When MoSSe (Janus 1H monolayer, P3m1) is measured, the optical gap is 1.75 eV (monolayer, 77 K, photoluminescence). At the RS-DDH level, MoSSe in P3m1 shows a calculated largest spacing between adjacent energy levels near the Fermi level of 0.963 eV and a calculated gap between the highest occupied and lowest unoccupied levels of 0.963 eV.
According to HSE06, the (1 1 1) surface plane of Co3Ni in Pm-3m (slab thickness = 6.0 Å) (remark: doubtful: the cells may be in different spin or electronic states, so their differences needn't come from the stated change) has an E_vac − E_F of 4.81 eV.
According to PET-OMat-S (machine-learned potential), AgAl in P21/m has a ΔH_f of -0.06 eV/atom.
At the r²SCAN level, HgZnS2 in Pmn21 shows a m_e* of 0.11 m₀.